[optB88-vdW] Bi4 P2 Se1 Te5 in P3m1, no. 156, +2% (10-10) biaxial strain: cell volume per atom = 32.0 Å^3/atom
[MACE-MPA-0 (machine-learned potential)] Li2PtH4 in I4/mmm: cell volume per atom = 10.0 Å^3/atom
[r2SCAN] Pb3 Se1 Te4 Zn2 in C2/m, no. 12, +1.6% axial strain in the [100] direction: cell volume per atom = 32.6 Å^3/atom
[LDA] GaIn2N2As in P3m1: cell volume per atom = 17.1 Å^3/atom
[PET-OMAD-S (machine-learned potential)] TaW in Cmmm, +3% uniaxial strain along [100]: cell volume per atom = 16.7 Å^3/atom
[PBEsol] Al2 Tl1 in P-3m1, no. 164: cell volume per atom = 20.9 Å^3/atom
[SevenNet-l3i5 (machine-learned potential)] Co1 Fe2 Ni1 in P2/m, no. 10: cell volume per atom = 11.3 Å^3/atom
[MACE-MPA-0 (machine-learned potential)] α-BeSO4: cell volume per atom = 12.4 Å^3/atom; vs experimental value: volume 11.59 Å³/atom (diffraction)